Calculated properties

At the vdW-DF2 level, the (100) surface of SrZnPF (space group P4/nmm) (6.1 Å film) shows a calculated band gap Eg of 1.0 eV.

According to GGA-PBEsol, FeVO3 (space group R3c) (remark: doubtful) has a calculated band gap Eg of 0.0 eV.

According to GGA-PBEsol, a (11-20) slab of Pb2SnSe3 (space group P-3m1) (thickness t = 4.3 Å) has a calculated band gap Eg of 1.3 eV. Experiment gives Pb2SnSe3 (alloy, Fm-3m) a band gap of 0.1 eV (film, doped, 2 K, infrared Landau-level magneto-spectroscopy).

According to GGA-PBEsol, Rb2KAsCl5F (space group I4mm) has a calculated band gap Eg of 3.4 eV.

According to r2SCAN meta-GGA, TiWSi4 (space group F222) has a calculated band gap Eg of 0.0 eV.

According to r²SCAN+D4, Ga2Al3B3N8 (space group Pm) has a calculated band gap Eg of 4.0 eV.

According to PW91, PbCdSe2 (space group R-3m) has a calculated band gap Eg of 0.3 eV.

At the GGA-PBEsol level, a (1 1 0) slab of SrCaPBr (space group P4/mmm) (thickness t = 9.2 Å) shows a calculated band gap Eg of 0.5 eV.